## rock salt AlP (Fm-3m)
DFT (LDA) results
mean atomic volume: 15.7 Å³/atom

## A15 V3Pd (Pm-3n)
DFT-PBEsol results
mean atomic volume: 13.4 Å³/atom
expt.: volume = 14.07 Å³/atom (diffraction)

## intermetallic Ti3Ir2NiAl3 (P-62m)
MACE-MPA-0 (machine-learned potential) results
remark: without LO-TO splitting
highest-frequency Γ mode without LO–TO splitting: 295 cm-1

## Br6Cs2LiSb (Fm-3m)
WC results
calculated band gap Eg: 2.21 eV

## Sr3CaS4 (strontium calcium sulfide) (Pm-3m)
hybrid DFT (HSE06) results
density: 3.380 g/cm^3
mean nearest-neighbour distance: 2.980 angstrom
a-axis lattice constant: 5.961 angstrom
avg. distance from S to its 6 NNs: 2.980 angstrom

## W3VSi2C6 (P3m1), at 5 GPa
DFT (r2SCAN) results
frequency of the lowest Γ-point optical mode (negative values denote imaginary frequencies): 36.88 cm-1

## CCa2La4NSn2 (I4/mmm)
hybrid DFT (HSE06) results
frequency of the lowest Γ-point optical mode (negative values denote imaginary frequencies): 39.28 cm-1

## AuIn5S4Se4 (P-42m)
EV93 results
remark: doubtful
direction-averaged optical dielectric constant: 6.900
isotropically averaged refractive index n(λ → ∞): 2.627

## BaRh2Sb2 (barium rhodium antimonide) (I4/mmm)
DFT-PBEsol results
calculated band gap Eg: 0.00 eV

## AuRhS2 (gold rhodium sulfide) (R-3m)
DFT (r2SCAN) results
K0: 116 GPa

## Sc2O3 (scandium oxide) (R-3)
DFT (r2SCAN) results
static dielectric constant κ: 17.6
expt.: Sc2O3 (phase not stated): static permittivity = 14 (single crystal, 298 K, 50 Hz to 50 kHz)

## CaMo2O5 (P21/m), +3% biaxial strain in the (100) plane, other dimensions held
PET-MAD-S 1.6 (machine-learned potential) results
remark: without LO-TO splitting
highest-frequency Γ mode without LO–TO splitting: 803 cm-1

## Ag2HgSSnTe3 (Cm), at 8 GPa
DFT-PBEsol results
frequency of the lowest Γ-point optical mode (negative values denote imaginary frequencies): 22.47 cm-1

## GaTaO4 (gallium tantalum oxide) (Cmmm), +3% uniaxial strain along [100]
DFT (r2SCAN) results
remark: without LO-TO splitting
highest-frequency Γ mode without LO–TO splitting: 798 cm-1

## K2PdBr4 (potassium palladium bromide) (I4/mmm)
SCAN results
mean atomic volume: 33.4 Å³/atom
expt.: K2PdBr4 (P4/mmm): volume = 33.79 Å³/atom (diffraction)

## SnGeSe4 (C2/m), +0.75% biaxial strain in the (100) plane
PET-OMAD-S+D3(BJ) (machine-learned potential) results
remark: doubtful: it relaxed to a cell whose proportions differ from the given one's by over 8%
strain-induced change in total energy: 0.377 meV per atom
mean in-plane stress σ∥ (positive = tensile): 0.422 GPa

## Ca3PbS4 (calcium lead sulfide) (P4/mmm), at 2 GPa
DFT-PBEsol results
remark: doubtful
static dielectric constant κ: 19.6

## pyrochlore Lu2O7V2, +1.2% uniaxial strain along [110]
DFT-PBEsol results
N(E) within ~0.4 eV of EF: 0.479 states/eV per atom
spin polarization P close to the Fermi level: 97.82 %
highest spin moment of any atom: 0.882 μB
strain-induced change in total energy: 1.093 meV per atom
uniaxial stress σ (positive in tension): 2.669 GPa
expt.: unstrained Lu2O7V2 (Fd-3m): ordered moment = 0.97 μB (powder, for V, 5 K, SQUID saturation moment per V)

## ThCr2Si2-type SrCo2Si2 (I4/mmm)
DFT-PBEsol results
N(E) within ~0.2 eV of EF: 0.441 states/eV per atom

## AsLuO6Sr2 (C2/m)
DFT (r2SCAN) results
static dielectric constant κ: 19.5

## B5N4Sb (I-4)
GFN1-xTB (tight binding) results
transverse elastic wave velocity in the polycrystal: 5.803 km s⁻¹
Debye temperature (elastic): 960.8 K

## Al3BaH3Sn3Sr2 (R3)
DFT-PBEsol results
remark: without LO-TO splitting
highest-frequency Γ mode without LO–TO splitting: 1264 cm-1

## Cs2LiCdF6 (cesium lithium cadmium fluoride) (I4/mmm)
N12 results
mean atomic volume: 16.3 Å³/atom

## ScInAlN3 (P3m1), -2.25% uniaxial strain along [1-100], other dimensions held
PET-MAD-S 1.6 (machine-learned potential) results
strain-induced change in total energy: 7.401 meV per atom
uniaxial stress σ (positive in tension): -10.11 GPa

## AgCuAl2S4 (I-42m)
DFT (LDA) results
hole effective mass (harmonic mean over directions): 0.499 mₑ

## As4GeMn2Si (I-4)
SevenNet-l3i5 (machine-learned potential) results
remark: not the ground state
polycrystalline shear modulus in the Voigt-Reuss-Hill approximation: 14.20 GPa
Young's modulus (Voigt–Reuss–Hill average): 39.74 GPa
c11: 78.07 GPa
c12: 64.29 GPa
c13: 57.39 GPa
c33: 79.82 GPa

## intermetallic TiCrMo (Imma)
DFT (r2SCAN) results
mean atomic volume: 15.0 Å³/atom

## ScAl3O6 (scandium aluminum oxide) (P-6m2)
SCAN+rVV10 results
E_form: -3.25 eV atom⁻¹

## Ca2F2Te (I4/mmm)
DFT-PBEsol results
K0: 59 GPa

## PtO2 (P63mc)
r²SCAN+D3(BJ) results
calculated smallest direct gap: 2.247 eV

## intermetallic Mg4La5Y3 (I4/mmm)
DFT (r2SCAN) results
E_form: -0.07 eV atom⁻¹

## TaCrC (P3m1), +1.5% biaxial strain in the (11-20) plane, other dimensions held
DFT (r2SCAN) results
N(E) within ~0.2 eV of EF: 0.445 states/eV per atom
mean Fermi velocity ⟨vF⟩: 3.905 10⁵ m/s
strain-induced change in total energy: 10.02 meV per atom
mean in-plane stress σ∥ (positive = tensile): 8.736 GPa